Simulation summary

InGaYN₃ (No. 156) by DFT-PBE => computed direct gap E_g,dir 1.431 eV
SnSiO4 (Cmmm), -1% biaxial strain in the (001) plane by HSE06@PBE => computed direct gap E_g,dir 4.216 eV
rutile SnO₂, -3% biaxial strain in the (001) plane by PBE0 => computed direct gap E_g,dir 3.401 eV [observed: unstrained SnO2 (P42/mnm): band gap 3.6 eV (bulk)]
Hf2TiS6 (P-3m1), -0.8% biaxial strain in the (0001) plane by optB88-vdW => computed direct gap E_g,dir 0.465 eV
ZrHfP₂I₂, 2D form by HSE06@PBE => computed direct gap E_g,dir 2.830 eV
LiAlCo4Se8 (F-43m) by DFT (r2SCAN) => computed direct gap E_g,dir 0.960 eV
NbLaO₄ (No. 115) by DFT-PBE => computed direct gap E_g,dir 2.094 eV [observed: NbLaO4 (monoclinic fergusonite, C2/c): band gap 4.35 eV (powder, UV-vis diffuse reflectance)]
β-GaInO₃, -1% uniaxial strain along [010] by DFT-PBEsol => computed direct gap E_g,dir 1.708 eV [observed: unstrained GaInO3 (β-Ga2O3 type, C2/m): band gap 3.3 eV (approximate)]